## C15 NbCr2 (Fd-3m, No. 227), -0.8% uniaxial deformation along [001]
LAK results
density of states within about 0.2 eV of the Fermi level: 0.916 states/eV per atom
energy relative to the unstrained cell: 0.371 meV/atom
uniaxial stress, positive in tension: -0.967 GPa

## SiGe (P4322)
LDA results
theoretical band gap: 0.3 eV
expt.: Si0.5Ge0.5 (alloy, amorphous): optical gap 1.45 eV (film, hydrogenated a-Si,Ge:H, about 50 at.% Ge, glow discharge, Tauc plot)

## monoclinic Ga2Se3
PET-OMAD-S+D3(BJ) (machine-learned potential) results
volume: 23 Å³ per atom
expt.: volume 24.56 Å³/atom (diffraction)

## Li2GeSe3 (Imm2, No. 44), biaxially strained by +1% in the (001) plane
PBEsol results
theoretical band gap: 0.6 eV

## Nb8Ga (Fmmm, No. 69)
PBEsol+DMFT results
largest lasting moment of a d shell in the paramagnet: 0.143 μB
largest instantaneous moment of a d shell: 1.745 μB
mass enhancement of the quasiparticles: 1.116

## AgRu2 (I4/mcm, No. 140)
HSE06 results
density of states within about 0.2 eV of the Fermi level: 0.591 states/eV per atom

## AuAlS2 (P2/c, No. 13), +2.25% uniaxial deformation along [001]
PET-OMat-S+D3(BJ) (machine-learned potential) results
lowest optical phonon at the zone centre (negative if imaginary): 44.73 cm⁻¹

## AgRhO2 (P6_3/mmc, No. 194)
M05-2X results
theoretical smallest direct gap: 6.059 eV

## Ga3AlN4 (P-43m), -0.8% uniaxial strain along [001]
GFN1-xTB (tight binding) results
volume: 13 Å³ per atom

## NbCoNiSi2 (I-4m2, No. 119)
r2SCAN+rVV10 results
density of states within about 0.2 eV of the Fermi level: 0.428 states/eV per atom
spin polarisation near the Fermi level: -6.18 %
largest spin moment on one atom: 0.729 μB

## K2LaYO4 (P2/m), +3.38% shear strain between [010] and [001]
r2SCAN results
energy relative to the unstrained cell: 2.057 meV/atom
shear stress: 1.126 GPa

## SrCa3Hg2Ge2 (P-4m2, No. 115)
LDA results
theoretical band gap: 0.0 eV

## Ba2GaSbO6 (Fm-3m, No. 225)
PBEsol results
remark: doubtful
hole mass (harmonic mean over directions): 0.969 m_e

## InGa2PAs2 (I-4m2, No. 119)
PET-OMat-S (machine-learned potential) results
volume: 25 Å³ per atom

## BGa2As2Sb (P3m1, No. 156)
PBEsol0 results
theoretical band gap: 2.0 eV

## BeCdSe2 (I-42d, No. 122)
r2SCAN results
volume: 22 Å³ per atom

## GaSiO3 (P-31m, No. 162), [0001], [11-20] shear strain component = +1.5%
HSE06 results
theoretical band gap: 5.4 eV

## Na2YBiTe4 (P2/m, No. 10)
PET-MAD-S 1.6 (machine-learned potential) results
elastic Debye temperature: 188.7 K

## ScMn5 (F-43m, No. 216)
r2SCAN results
remark: not the ground state; doubtful
lowest optical phonon at the zone centre (negative if imaginary): -30.36 cm⁻¹

## SrO3 (Aea2)
MACE-MPA-0+D3(BJ) (machine-learned potential) results
remark: doubtful: it relaxed to a cell whose proportions differ from the given one's by over 8%
volume: 14 Å³ per atom

## K2CdSnS4 (I-42m), at 3 GPa
SevenNet-l3i5 (machine-learned potential) results
volume: 24 Å³ per atom

## La2Co5PtAl4 (Cmmm, No. 65)
PBEsol results
volume: 15 Å³ per atom

## CdPbSe2 (Pmc2_1, No. 26)
HSE12s results
volume: 33 Å³ per atom

## Mg4S3Te (R3m, No. 160)
PET-OMAD-S (machine-learned potential) results
formation energy: -1.2 eV per atom

## Sc2CF2 (P-3m1)
v2-sregTM results
remark: doubtful
hole mass (harmonic mean over directions): 1.042 m_e

## Cu2ZnSiS2Se2 (Fmm2, No. 42), at a pressure of 4 GPa
SevenNet-l3i5 (machine-learned potential) results
lowest optical phonon at the zone centre (negative if imaginary): 60.13 cm⁻¹

## SnSi5P6 (Cm)
rVV10 results
shear modulus (Hill average): 26.86 GPa
Young's modulus (Hill average): 66.05 GPa
highest zone-centre vibration of the computed cell: 508.3 cm⁻¹
energy of mixing from SnP and SiP in the R3m structure: 25.16 meV/atom
Poisson's ratio (Hill average): 0.229

## Al3As2Sb (P3m1), -1% biaxial strain in the (0001) plane
r2SCAN results
energy relative to the unstrained cell: 2.399 meV/atom
mean in-plane stress, positive in tension: -1.553 GPa

## MgCd3S2Se2 (R3m, No. 160)
SG4 results
volume: 26 Å³ per atom

## Ti2Zr3WC3 (P3m1, No. 156)
HSE06 results
density of states within about 0.2 eV of the Fermi level: 0.403 states/eV per atom

## Cd3Hg2Se5 (I-4m2, No. 119), -1% uniaxial deformation along [100]
MACE-MPA-0+D3(BJ) (machine-learned potential) results
volume: 29 Å³ per atom

## In5P2Sb3 (I-4m2, No. 119)
PET-MAD-S 1.6 (machine-learned potential) results
elastic constant C44: 30.95 GPa
Poisson's ratio (Hill average): 0.299
Vickers hardness (empirical estimate): 3.514 GPa
longitudinal speed of sound in a polycrystal: 3.893 km/s
transverse speed of sound in a polycrystal: 2.083 km/s
elastic Debye temperature: 220.5 K